| crystal | symmetry | method | remark | volume per atom [Å3/atom] | lab value |
|---|---|---|---|---|---|
| neodymium oxide bromide | P4/nmm | DFT-PBEsol | - | 19.7 | volume = 20.49 Å³/atom (diffraction) |
| La2Y2Sb3Bi | I4/mmm | DFT-r2SCAN | - | 33.1 | - |
| SnGe4CSi2 | P1 | DFT-r2SCAN | - | 19.9 | - |
| AgCu2PS4 | Pmn21 | DFT-PBEsol | - | 17.9 | - |
| Sc4AsTe4 | I4/m | r2SCAN+SOC | - | 26.9 | - |
| LiAl3In2S4Se4 | P-4 | PET-OMAD-S (machine-learned potential) | - | 23.8 | - |
| SrBe2N2 | I4/mcm | r2SCAN+rVV10 | - | 11.7 | volume = 11.93 Å³/atom (diffraction) |
| Ni2Br3Cl | P1 | rVV10 | - | 23.4 | - |
| Ag2CdGeSe3Te | Cm | PET-OMAD-S (machine-learned potential) | - | 27.0 | - |
| LaGd3Cd12 | P-6m2 | MACE-MPA-0 (machine-learned potential) | - | 25.2 | - |
| In4SSeTe4 | Cm | DFT (LDA) | - | 26.9 | - |
| ReFeP | Pnma | PET-OMat-S (machine-learned potential) | - | 11.9 | - |
| KCrOsO6 | P312 | DFT-r2SCAN | not the ground state | 14.7 | - |
| Bi4YIn3O12 | P1 | MACE-MPA-0 (machine-learned potential) | - | 14.9 | - |
| AgIn4 | I4/m | DFT-r2SCAN | - | 23.9 | - |
| WPt3 | Pmmn | EAM (force field) | - | 16.0 | - |
| Ca2Pb2TeS3 | I4/mmm | MS0 | - | 27.5 | - |
| Cd5Sn3S8 | Pmm2 | DFT-PBEsol | - | 21.1 | - |
| CaPt2GaSi | P4/nmm | r2SCAN+D3(BJ)-ATM | - | 17.8 | - |
| NiCuAl2 | P4/mmm | DFT-PBEsol | - | 12.3 | - |
| YNi4InAl2 | C2/m | DFT-PBEsol | - | 15.3 | - |
| MgY2HfO6 | P2_1/c | DFT-r2SCAN | - | 12.1 | - |
| ScV3O6 | R3 | PET-OMat-S (machine-learned potential) | - | 11.0 | - |
| ZrPdAg | I4mm | r2SCAN+SOC | - | 18.0 | - |
| HfZr3N | Pm-3m | MACE-MPA-0 (machine-learned potential) | - | 18.8 | - |
| K3H2F | Immm | DFT-HSE06 | - | 21.4 | - |
| InGaSSe | P3m1 | PET-OMAD-S+D3(BJ) (machine-learned potential) | - | 23.3 | - |
| La2Ni3Pd2Au2 | Fmm2 | DFT-PBEsol | - | 17.1 | - |
| Sr2TaNbN2O4 | I4 | DFT-r2SCAN | - | 13.3 | - |
| Sc2ZrAl5 | I4/mmm | DFT-PBEsol | - | 17.8 | - |
| platinous sulfide | P4_2/mmc | DFT-PBEsol | - | 18.3 | volume = 18.36 Å³/atom (diffraction) |
| Mn5PtC2 | Immm | DFT-PBEsol | - | 9.9 | - |